{"compound": "cobalt", "space_group": "Fm-3m", "system": "[110] axis strained uniaxially by -1%", "experiment": "Co (cubic close-packed (fcc), nanocrystalline, Fm-3m): ordered moment = 1.8 μB (film, 21.6 nm, for Co, 300 K, SQUID magnetometry)", "method": "DFT (PBEsol)", "density of states within about 0.2 eV of the Fermi level [states/eV per atom]": 1.138, "mean Fermi velocity [10⁵ m/s]": 3.738, "spin polarisation near the Fermi level [%]": -73.67, "largest spin moment on one atom [μB]": 1.609, "energy relative to the unstrained cell [meV/atom]": 1.203, "uniaxial stress, positive in tension [GPa]": -3.532}